Simulation summary

r²SCAN run on K2NaLi(O2)2 [C2, #5] finished: atomic volume = 14.2 A^3/atom
r²SCAN run on Mn3NiZnIn [P3m1, #156] finished: max. atomic moment = 3.90 μ_B, spontaneous magnetization = 1.61 T, abs((N_↑ − N_↓)/(N_↑ + N_↓)) at EF = 25 %, energy by which FM order is favored over the best competing order = 22 meV per magnetic atom
GGA-PBE run on Sb [I4/mcm, #140] finished: atomic volume = 29.1 A^3/atom [experiment: Sb (R-3m): volume = 29.96 Å³/atom (4 K, diffraction)]
HSE run on TlGaO2 [Ima2] finished: computed energy band gap = 3.25 eV
r²SCAN run on Zn2Al2TaN5 [Cc, #9] finished: net magnetization = 0.00 μ_B/atom
DD-r²SCANH with spin-orbit coupling run on PbCuO2Br [Cmcm, #63] finished: computed energy band gap = 1.59 eV
r²SCAN run on Fe2HfO4 [I41/a, #88] finished: shear modulus = 59 GPa, E = 161 GPa
r²SCAN+rVV10 run on Cs2LiScCl6 [P-3m1, #164] finished: shear modulus = 10.1 GPa, E = 26 GPa